{"compound": "tetragonal PbSnPt₅", "space_group": "P4/mmm", "method": "PET-MAD-S 1.6 (machine-learned potential)", "bulk modulus B0 [GPa]": 151}
{"compound": "zinc-blende GaAs", "space_group": "F-43m", "system": "+3% shear strain between [110] and [001]", "observed": "unstrained GaAs (F-43m): highest zone-centre phonon = 269 cm⁻¹ (far-infrared ellipsometry)", "method": "LDA", "remark": "without LO-TO splitting", "maximum zone-center phonon frequency (no LO-TO splitting) [cm-1]": 277}
{"compound": "tetragonal GaSc₂YN₄", "space_group": "P4/mmm", "system": "with the lattice vectors of YSc₂InN₄", "method": "PBE", "mean distance to the closest neighbouring atom [Å]": 2.184, "average nearest-neighbor distance at the 6-coordinate Ga site [Å]": 2.275}
{"compound": "tetragonal TiZrN₂", "space_group": "P4/mmm", "system": "+1.5% biaxial strain parallel to (100)", "method": "r²SCAN", "density of states within about 0.2 eV of the Fermi energy [states/eV per atom]": 0.427, "average band velocity magnitude at EF [10⁵ m/s]": 7.152, "strain energy per atom [meV/atom]": 8.275, "⟨σ∥⟩ (tension positive) [GPa]": 7.888}
{"compound": "cubic MoV₄Ti", "space_group": "F4̄3m", "system": "uniaxial strain ε = -1.6% along [001]", "method": "PBEsol", "density of states within about 0.2 eV of the Fermi energy [states/eV per atom]": 1.326, "strain energy per atom [meV/atom]": 0.984, "uniaxial stress (+ tensile, − compressive) [GPa]": -1.669}
{"compound": "rhombohedral GaIn₂ScO₆", "space_group": "R3", "method": "PBE", "CBM effective mass [m0]": 0.27}
{"compound": "MoV2", "space_group": "Fd-3m", "method": "PBE", "lowest optical phonon frequency at Γ (imaginary shown as negative) [cm-1]": 179.0}
{"compound": "trigonal Zn₃MgO₄", "space_group": "P3m1", "observed": "Mg0.25Zn0.75O (alloy, wurtzite, P63mc): band gap = 3.8 eV (film, 300 K, optical absorption)", "method": "GW (G0W0 from PBE)", "calculated direct band gap [eV]": 2.536}
{"compound": "monoclinic Pb₆SeS₅", "space_group": "C2/m", "system": "+0.75% biaxial strain parallel to (010)", "method": "PBE", "strain energy per atom [meV/atom]": 0.887, "⟨σ∥⟩ (tension positive) [GPa]": 0.712}
{"compound": "tetragonal ScLaMgO₄", "space_group": "I4mm", "method": "mBJ", "CBM effective mass [m0]": 1.05}
{"compound": "hexagonal Hg₆TiMg", "space_group": "P6̄m2", "method": "PET-OMat-S (machine-learned potential)", "bulk modulus B0 [GPa]": 52}
{"compound": "PbGeAs₂", "system": "ultrathin sheet", "method": "PBEsol", "remark": "doubtful", "electron affinity [eV]": 4.02}
{"compound": "tetragonal SnAl₂BaO₆", "space_group": "I4̄2m", "method": "r²SCAN", "orientationally averaged effective hole mass (harmonic average) [m0]": 1.149}
{"compound": "HfTiO4", "space_group": "I-4m2", "system": "+1.5% shear strain between [110] and [001]", "observed": "HfTiO4 (orthorhombic, Pbcn): optical gap = 3.42 eV (film, annealed, indirect allowed transition, XPS Hf:Ti 0.38:0.62, optical absorption)", "method": "HSEsol", "remark": "doubtful: the cells may differ in a second way, such as a distortion that only some of them made, so their differences needn't come from the stated change", "calculated energy gap [eV]": 3.99}
{"compound": "monoclinic W₄Se₇S", "space_group": "Cm", "method": "GFN1-xTB (tight binding)", "remark": "doubtful", "CBM effective mass [m0]": 0.58}
{"compound": "trigonal VWS₂Te₂", "space_group": "P3m1", "method": "PBE+D3(BJ)", "unit cell dimension a [Å]": 3.326, "lattice parameter c [Å]": 12.59, "mass density [g/cc]": 7.625, "mean distance to the closest neighbouring atom [Å]": 2.489, "distance from vanadium to the closest atom in its first coordination shell [Å]": 2.340, "largest V–ligand distance in the first coordination shell [Å]": 2.340}
{"compound": "trigonal MoSnSe₄", "space_group": "P3̄m1", "method": "r²SCAN+rVV10", "density of states within about 0.4 eV of the Fermi energy [states/eV per atom]": 0.235}
{"compound": "Sc3InGaN5", "space_group": "I4mm", "system": "+1% uniaxial strain along [001], other dimensions held", "method": "PBE", "calculated energy gap [eV]": 0.53}
{"compound": "tetragonal FeLaSi", "space_group": "P4/nmm", "method": "PBEsol", "density of states within about 0.2 eV of the Fermi energy [states/eV per atom]": 0.889}
{"compound": "moschelite (HgI)", "system": "+1.5% uniaxial deformation along [100], cell otherwise fixed", "method": "r²SCAN+D3(BJ)", "strain energy per atom [meV/atom]": 0.337, "uniaxial stress (+ tensile, − compressive) [GPa]": 0.220}
{"compound": "D022 Al₃Ti", "space_group": "I4/mmm", "observed": "formation enthalpy = -145.2 kJ/mol (from fcc Al and alpha-Ti)", "method": "PBEsol", "E_f [eV per atom]": -0.41}
{"compound": "orthorhombic Ti₃Zr₂N₅", "space_group": "Immm", "method": "PBEsol", "volume per atom [A^3/atom]": 10.4}
{"compound": "tetragonal Al₂NiRu", "space_group": "P4/mmm", "system": "uniaxial strain ε = +3.6% along [001]", "method": "LDA", "unit cell dimension a [Å]": 2.917, "lattice parameter c [Å]": 5.826, "mass density [g/cc]": 7.158, "mean distance to the closest neighbouring atom [Å]": 2.521, "distance from nickel to the closest atom in its first coordination shell [Å]": 2.516, "largest Ni–ligand distance in the first coordination shell [Å]": 2.917}
{"compound": "orthorhombic Al₄NiY", "space_group": "Cmcm", "method": "PBE", "volume per atom [A^3/atom]": 17.3}
{"compound": "monoclinic ReNiS₄", "space_group": "P2/m", "method": "PET-OMat-S (machine-learned potential)", "remark": "doubtful: it relaxed to a cell whose proportions differ from the given one's by over 8%", "lowest optical phonon frequency at Γ (imaginary shown as negative) [cm-1]": 118.6}
{"compound": "B1-MoN", "space_group": "Fm-3m", "method": "LDA", "density of states within about 0.2 eV of the Fermi energy [states/eV per atom]": 0.806, "average band velocity magnitude at EF [10⁵ m/s]": 6.305}
{"compound": "10H-ZnS", "space_group": "P6₃mc", "observed": "volume = 19.76 Å³/atom (10-layer polytype, diffraction)", "method": "PET-MAD-S 1.6 (machine-learned potential)", "volume per atom [A^3/atom]": 19.6}
{"compound": "tetragonal HfZr₃O₈", "space_group": "P4̄m2", "system": "+1.5% biaxial strain parallel to (110)", "method": "PBE", "calculated direct band gap [eV]": 4.138}
{"compound": "tetragonal Sn₂Pd₂TiZr", "space_group": "P4̄m2", "system": "pressure: 4 GPa", "method": "HSE06", "calculated direct band gap [eV]": 0.794}
{"compound": "rock-salt NbC", "observed": "volume = 11.16 Å³/atom (diffraction)", "method": "PBE", "volume per atom [A^3/atom]": 11.3}
{"compound": "monoclinic Fe₂P₃O₁₀", "space_group": "P2₁/m", "method": "r²SCAN", "maximum spin magnetic moment on a single atom [Bohr magnetons]": 3.990}
{"compound": "Hf3PtS8", "space_group": "P2/m", "method": "SevenNet-l3i5+D3(BJ) (machine-learned potential)", "modulus of rigidity (Hill average) [GPa]": 23.73, "polycrystalline Young's modulus (Hill) [GPa]": 61.01, "Poisson's ratio (Voigt–Reuss–Hill average)": 0.285}